Experiment gives ZrO2 (P21/c) a volume of 11.74 Å³/atom (diffraction). TM predicts that monoclinic ZrO2 (P2_1/c, monoclinic) has a mean atomic volume of 12 Å³ per atom.

SG4 gives WMoN (P4/nmm) a mean atomic volume of 12 Å³ per atom.

vdW-DF3-opt1 predicts that ordered Pb2AsCl0.5Br0.5 (P2/m, monoclinic) has a mean atomic volume of 29 Å³ per atom.

HSE06 hybrid DFT predicts that MgCN2 (P63/mmc) (-2.4% uniaxial strain along [1-100]) has a mean atomic volume of 11 Å³ per atom.

GAM predicts that SrScGa (P4/nmm, tetragonal) (remark: doubtful: it relaxed to a cell whose proportions differ from the given one's by over 8%) has a mean atomic volume of 30 Å³ per atom.

r2SCAN meta-GGA gives MgBe2SeS2 (Cc, monoclinic) a mean atomic volume of 18 Å³ per atom.

MS0 predicts that RbGeO6I (P312, trigonal) has a mean atomic volume of 16 Å³ per atom.

PET-OMAD-S (machine-learned potential) gives ordered Ge0.375Si0.625 (R3m, rhombohedral) (+0.8% uniaxial deformation along [0001]) a mean atomic volume of 21 Å³ per atom.

OFR2 predicts that MgYAgAu (I4/mmm) has a mean atomic volume of 20 Å³ per atom.

r2SCAN meta-GGA predicts that Ga2AlB2As5 (Cm, monoclinic) has a mean atomic volume of 19 Å³ per atom.

r2SCAN meta-GGA predicts that Ga3AlSbP2N (Pmm2, orthorhombic) has a mean atomic volume of 19 Å³ per atom.

OFR2 predicts that ZrAgGa (I4mm, tetragonal) has a mean atomic volume of 18 Å³ per atom.

GGA-PBEsol gives ordered Mg0.75Hg0.25Te (P-43m, cubic) (+1.5% uniaxial deformation along [001]) a mean atomic volume of 34 Å³ per atom.

SevenNet-0 (machine-learned potential) gives CsNaHgS2 (I-4m2, tetragonal) a mean atomic volume of 29 Å³ per atom.

DFT-LDA predicts that Ta3Pd (Pm-3n, cubic) has a mean atomic volume of 17 Å³ per atom.

BEEF-vdW gives Ni2ZnSb (Fm-3m, cubic) a mean atomic volume of 14 Å³ per atom.

Experiment gives unstrained HfO2 (P21/c) a volume of 11.53 Å³/atom (diffraction). GGA-PBEsol gives HfO2 (Pca2_1, orthorhombic) (-3% uniaxial deformation along [001]) a mean atomic volume of 11 Å³ per atom.

GGA-PBEsol gives ordered In0.5Ga0.5Y2P3 (Cm, monoclinic) a mean atomic volume of 25 Å³ per atom.

GGA-PBEsol predicts that ordered MgAl0.5Ga0.5AsO (Pc, monoclinic) has a mean atomic volume of 17 Å³ per atom.

MACE-MPA-0 (machine-learned potential) gives RbAgNa2SeS (Imm2, orthorhombic) a mean atomic volume of 27 Å³ per atom.

r²SCAN+D3(BJ)-ATM gives Na2PdPtP2S8 (Fmmm, orthorhombic) a mean atomic volume of 23 Å³ per atom.

OFR2 predicts that RuCo2Ag (P3m1, trigonal) (at 3 GPa) has a mean atomic volume of 13 Å³ per atom.

r2SCAN meta-GGA gives CsCaP (P4/nmm, tetragonal) (-0.5% isotropic strain within the (001) plane) a mean atomic volume of 35 Å³ per atom.

GGA-PBEsol predicts that La6InAgZn4 (I4/mmm, tetragonal) has a mean atomic volume of 26 Å³ per atom.